Calculated properties

formula	symmetry	functional	remark	result	lab value
PbBi2ZrO6	R3	GGA-PBEsol	without LO-TO splitting	top optical phonon 588 cm⁻¹	-
Zr2MoMg	P4/mmm	mBEEF	-	energy of formation -0.04 eV per atom	-
Ag2CuSiSSe3	Cm	PET-OMat-S (machine-learned potential)	-	shear modulus (Hill average) 18.38 GPa; Young's modulus (Hill average) 49.76 GPa; Poisson's ratio (Hill average) 0.354; longitudinal speed of sound in a polycrystal 3.951 km/s; transverse speed of sound in a polycrystal 1.880 km/s; elastic Debye temperature 221.4 K	-
AgReO4 (silver perrhenate)	I-4	GGA-PBEsol	-	volume 29.8 Å³ per atom	AgReO4 (I41/a): volume 14.18 Å³/atom (297 K, diffraction)
Ca3Zn5O8	P3m1	r2SCAN+rVV10	-	volume 13.7 Å³ per atom	-
Ti3Pt	Pm-3n	r2SCAN+SOC	-	volume 15.8 Å³ per atom	volume 15.91 Å³/atom (diffraction)
CaAgCuSi2	I-4m2	HISS	-	volume 17.8 Å³ per atom	-
Ti2Nb2C3	I4/mmm	PET-OMat-S (machine-learned potential)	-	volume 12.4 Å³ per atom	-